Calculations on H2Mg2O3 (P-3m1, #164) with HSE06+D3(BJ) yield a calculated lowest direct band-gap energy E_dir of 5.610 eV.

Calculations on CO2 (Pbcn, #60) with hybrid DFT (HSE06) yield a calculated lowest direct band-gap energy E_dir of 8.472 eV.

With rVV10, we obtain for C10H10Cl2HgN6O2 (P-1, #2) (at 4.5 gigapascals) a calculated lowest direct band-gap energy E_dir of 1.780 eV.

Calculations on SbGaF6 (R-3, #148) with DD-r2SCANH yield a calculated lowest direct band-gap energy E_dir of 7.309 eV.

Calculations on ordered Sn1.5Si1.5N4 (C2, #5) (+1.5% [001] uniaxial strain, lateral dimensions fixed) with evGW0@r2SCAN yield a calculated lowest direct band-gap energy E_dir of 3.010 eV.

With hybrid DFT (HSE06), we obtain for ordered Zn0.8Hg0.2Se0.2Te0.8 (P1, #1) ((001) biaxial strain, ε = +1.6%) a calculated lowest direct band-gap energy E_dir of 1.444 eV, an energy relative to the unstrained structure of 3.228 meV/atom and an average in-plane stress (σxx + σyy)/2 (tensile > 0) of 1.196 GPa.

With HSE06+D3, we obtain for C14H10N4O4 (P-1, #2) (at 2 gigapascals) a calculated lowest direct band-gap energy E_dir of 4.160 eV.

With rSCAN, we obtain for monoclinic HfO2 (sheared by +3% between the [010] and [001] axes) a calculated lowest direct band-gap energy E_dir of 4.697 eV. When unstrained HfO2 (monoclinic, P21/c) is measured, the smallest direct gap is 5.61 eV (powder, 300 K, diffuse reflectance).

Calculations on InLaGeN2O2 (P3m1, #156) (in the LaYGeN2O2 lattice) with DD-RSH-CAM yield a calculated lowest direct band-gap energy E_dir of 2.310 eV.

Calculations on BaSrAgBi (F-43m) (-2% biaxial strain in the (111) plane) with DFT (r2SCAN) (remark: doubtful: the gap is so narrow that the bands may be crossed or inverted) yield a calculated lowest direct band-gap energy E_dir of 0.590 eV.

Calculations on C14H14N4O6 (P-1, #2) (-1.5% strain applied along the [100] axis) with HSE06+D3(BJ) yield a calculated lowest direct band-gap energy E_dir of 3.493 eV.

With HSE06+D3, we obtain for CSe2 (P4_2/mnm, #136) (at 3 gigapascals) a calculated lowest direct band-gap energy E_dir of 2.420 eV.

With revM06, we obtain for NbMg2N3 (C2/c, #15) a calculated lowest direct band-gap energy E_dir of 4.926 eV.

Calculations on C20H8O2 (P2_1/c, #14) with AK13 yield a calculated lowest direct band-gap energy E_dir of 2.105 eV.

Calculations on Sc2SeTe2 (R-3m, #166) ((0001) biaxial strain, ε = +1.6%) with hybrid DFT (HSE06) yield a calculated lowest direct band-gap energy E_dir of 1.808 eV.

With HSE06+D3, we obtain for Sn3Zr2S2Se8 (P3m1, #156) a calculated lowest direct band-gap energy E_dir of 1.567 eV.